DFT results

* monoclinic KHI2 (P2_1/m): r2SCANh ΔEf -0.8 eV atom⁻¹
* cubic Co3Ge7 (Im-3m): DFT-r2SCAN volume 14 Å³/atom
* orthorhombic NaPrSnSe3 (Imm2): r2SCAN+rVV10 (remark: 4f moments left out) net magnetic moment μ 0.0 Bohr magnetons per atom
* MnWO4 (P2/c), gap: HSE06, wavelength: 193, thickness: 500: r2SCAN with independent particles and HSE06's gap spread of the absorption onset energy E_onset between polarisations 0.09 eV, α(193 nm) 56.76 per μm, theoretical maximum solar cell efficiency for a film 500 nm thick 0.7 %, IPA optical dielectric constant 5.06, reciprocal dispersive power 16.3; vs experiment: electronic permittivity = 6.25 (monoclinic wolframite-type, single crystal, along c, 10 K, polarized infrared reflectivity)
* AlCr12Rh7O48 (R3): r2SCAN+U bulk modulus B0 33 GPa
* LiRhTiO4 (Imma): DFT-r2SCAN shear elastic modulus 56 GPa, modulus of elasticity 148 GPa
* monoclinic ordered SnTe0.5Se0.5 (P2_1/m), temperature: 900, bands: hse06, carriers: electrons, doping: 19: perturbation theory (r2SCAN) ε∞ used in AMSET 18.2
* tetragonal Sc2CuN (P4/mmm), spin-orbit: if heavy: DFT-r2SCAN electrical resistivity of a square nanowire 8 nm wide at 300 K (r2SCAN, with any SOC correction) 27.4 μΩ-cm
* monoclinic Fe2BeAs2 (P2_1/m), double counting: fixed, bands: r2scan, kelvin: 600: r2SCAN+DMFT at 600 K with a fixed double counting, paramagnetic, with an assumed rate for phonons ρ_DMFT(600 K) 341 μΩ-cm, DMFT Seebeck coefficient at 600 K -9 μV K⁻¹
* rhombohedral SrBi6S4 (R-3m): DFT-r2SCAN volume 31 Å³/atom
* tetragonal CuHgZnGaTe4 (I-4), temperature: 600, bands: hse06, carriers: holes, doping: 19: AMSET without the carriers' screening of phonons (r2SCAN's bands fitted to HSE06's, with spin-orbit coupling) μp at 600 K from AMSET 42 cm²/Vs, AMSET-calculated p-type mobility at 600 K along the axis with the second-highest mobility 40 cm²/Vs, fraction of hole scattering due to polar phonons in the pure crystal at 600 K 94 %, hole POP scattering rate at 600 K (undoped crystal) 79.4 per ps, AMSET-calculated mobility at 600 K for a hole concentration of 10¹⁹ cm⁻³ 36 cm²/Vs, p-type conductivity at p = 10¹⁹ cm⁻³ and 600 K (AMSET) 58 S/cm
* orthorhombic LiAg2Sb (Cmcm): DFT-r2SCAN net magnetic moment μ 0.0 Bohr magnetons per atom
* cubic NpMn2 (Fd-3m): DFT-r2SCAN (remark: the magnetic order is undecided) maximum magnetic moment on an individual atom 4.05 μ_B, volume magnetization μ0M 0.42 T, absolute DOS spin polarization at EF 67 %; vs experiment: ordered moment = 0.3 μB (Laves phase, polycrystal, for Np, 5 K, approximate, in applied field, neutron diffraction), saturation moment per atom = 0.13 μB (cubic Laves phase (MgCu2 type), magnetization)
* tetragonal BeSeO4 (I-4), temperature: 300: Boltzmann equation in r2SCAN+rVV10 r²SCAN+rVV10 κl,avg at T = 300 K 19.7 W/m-K, r2SCAN BTE phonon thermal conductivity κph in the direction of poorest heat conduction at 300 K 17.58 W/m-K, κph anisotropy ratio (max/min, 300 K, r2SCAN-BTE) 1.18, average phonon broadening relative to mode frequency at 300 K from the BTE with the r2SCAN functional 0.96 %, coherence fraction κC/(κP + κC) at 300 K from r2SCAN BTE calculations 0.53 %
* hexagonal ZrI2 (P6_3/mmc): DFT-r2SCAN shear elastic modulus 14 GPa, modulus of elasticity 35 GPa
* orthorhombic BaCu2SnSe4 (Ama2): phonons at Γ and the response to a field (r2SCAN+rVV10) static relative permittivity supplied to AMSET 12.3, effective phonon energy for polar optical scattering 20 meV